Simulation summary

Compound  Symmetry  Theory  Volume [Å³/atom]  observed
GeTiO4  Pmmm  rigid-ion Morse (force field)  9.9  -
MnP-type nickel monosilicide  -  GGA-PBE  12.2  volume 12.15 Å³/atom (diffraction)
PtNiSi2  Pmn2_1  GGA-PBEsol  13.4  -
AlBNAs  Cm  PET-MAD-S 1.6 (machine-learned potential)  16.2  -
ordered Ba0.25Sr0.75SnO3  P-42m  MACE-MPA-0 (machine-learned potential)  14.0  -
ordered Mg0.625Zn0.375O  I4/mmm  GGA-PBEsol  9.5  -
L10 FePt  P4/mmm  MEAM (force field)  13.3  volume 13.70 Å³/atom (diffraction)
Zn5SeTe4  I-4  GGA-PBEsol  26.7  -
YNiSb  F-43m  RPBE  21.7  volume 20.96 Å³/atom (diffraction)
ordered In0.5Al0.5N  Pmc2_1  CHGNet 0.3.0 (machine-learned potential)  13.1  -
2H-WSSe  -  PBE+D3(BJ)  18.5  -
Ba2Ca2HfTi3O12  P-4  MACE-MPA-0 (machine-learned potential)  12.8  -
ordered CdS0.2Te0.8  Cm  GGA-PBE  34.1  -
Pb2Si2Ge3C  Fmm2  GGA-PBEsol  22.4  -
ZnNiCr4Se8  F-43m  PET-OMat-S (machine-learned potential)  20.4  -
transjordanite (dinickel phosphide)  -  PET-OMat-S (machine-learned potential)  11.1  volume 11.17 Å³/atom (diffraction)